DFT results

CaPO3F (P21/m); DFT (r2SCAN); V/N: 13 Å³/atom
cubic YMgHgCd (F-43m); DFT (r2SCAN); phonon-limited resistivity at room temperature along the most conductive direction (r2SCAN): 11.71 micro-ohm cm; r2SCAN electrical resistivity anisotropy ratio (max/min): 1; electrical resistivity due to phonon scattering at 77 K, calculated with Ziman's formula and the r2SCAN functional: 2.41 micro-ohm cm; temperature coefficient of the phonon-limited resistivity at room temperature in r2SCAN: 0.35 % per K; Drude momentum relaxation time at room temperature calculated with r²SCAN: 13.7 fs; ħω_p (r²SCAN): 5.53 eV
tetragonal SiS4 (I-42d); hybrid DFT (HSE06); calculated bandgap: 2.9 eV
tetragonal Hg3Se2Cl2 (P-4m2); r2SCAN+rVV10; V/N: 28 Å³/atom [observed: Hg3Se2Cl2 (I213): volume 26.56 Å³/atom (diffraction)]
hexagonal ScB (P63/mmc); r2SCAN+rVV10; V/N: 14 Å³/atom
monoclinic DyWN2 (C2/m); DFT (r2SCAN); E_hull (compound itself excluded from the hull): -19 meV/atom; electronic density of states at the Fermi level N(EF): 0.05 per eV per atom
LiIr3CuZn (P-6); DFT (PBE); E_f: -0.1 eV atom⁻¹
monoclinic Au2InAlS4 (P2/m), temperature: 300; Boltzmann equation in PET-MAD (on a structure that the potential relaxed and DFT didn't); κ-weighted median phonon MFP (MLIP, BTE, 300 K): 28.4 nm